When WO3 (R3c) is calculated with r2SCAN meta-GGA, the volume is 13.5 A^3/atom. Measurements on WO3 (P21/c) find a volume of 13.24 Å³/atom (diffraction).
We ran an optimally tuned hybrid with spin-orbit coupling on kesterite Cu2ZnSiS4 (I-4) and found that its computed energy band gap is 3.24 eV. Experimentally, Cu2ZnSiS4 (wurtz-stannite, Pmn21) has a band gap of 2.97 eV (300 K, indirect).
When cubic CoNi6Zn (Fm-3m) is calculated with r2SCAN meta-GGA, the formation energy per atom is -0.06 eV atom⁻¹.
When trigonal CsZn2GaSiAs2S2 (P3m1) (temperature: 300, mass of: Cs, mass: 39.1) is calculated with Boltzmann equation in PET-MAD, on a structure that the potential relaxed and DFT didn't, with Cs's mass set to 39.1, the relative coherence contribution to the lattice thermal conductivity at 300 K (BTE, machine-learned potential, mass of one element modified) is 1.53 %, the 4ph share of the total scattering rate of heat-carrying phonons at 300 K (phonon BTE with an ML potential, mass substitution on one element) is 7.3 %, the κ-weighted median phonon MFP at 300 K with mass substitution on one element (Boltzmann transport, ML force field) is 40.1 nm, the a-axis phonon thermal conductivity κ_ph at T = 300 K (Boltzmann transport, machine-learned force field, one element's mass artificially changed) is 9.03 W/(m·K), the κ_ph,b (300 K, BTE with an ML potential, modified mass for one atomic species) is 9.03 W/(m·K) and the phonon thermal conductivity in the c direction at 300 K from the Boltzmann transport equation using a machine-learned interatomic potential, with one element's mass altered is 3.72 W/(m·K).
We ran r2SCAN meta-GGA on tetragonal ZnGa3Al4 (P4/mmm) and found that its crystallographic density D_x is 4.90 g/cc, its energy above the convex hull of competing phases is 85 meV per atom, its cohesive energy (E_coh) is 2.96 eV atom⁻¹ and its electronic density of states at the Fermi level N(E_F) is 0.37 per eV per atom.
We ran r2SCAN meta-GGA on a tetragonal Nb3W(112) slab (P4/mmm) and found that its vacuum work function is 4.18 eV.
We ran HSE06 with spin-orbit coupling where it matters, over all directions on orthorhombic LiBeP (Pnma) and found that its electron effective mass m* is 0.54 m₀.
We ran r2SCAN meta-GGA on MgBeSi2As4 (I-42m) (temperature: 300) and found that its highest principal lattice thermal conductivity (LTC) at 300 K from an r2SCAN phonon BTE calculation is 43.04 W/(m·K), its isotropic average of the lattice thermal conductivity tensor at 300 K without isotopic disorder (phonon Boltzmann equation, r2SCAN meta-GGA) is 39.78 W/(m·K), its 4-phonon to total scattering rate ratio for heat-carrying modes (phonon BTE, r2SCAN, 300 K) is 11.1 %, its phonon mean free path at 50% cumulative lattice thermal conductivity at 300 K (BTE, r2SCAN) is 290.4 nm, its κ_ph,a (300 K, r2SCAN BTE) is 43.04 W/(m·K) and its phonon thermal conductivity along b at 300 K from r²SCAN Boltzmann transport calculations is 43.04 W/(m·K).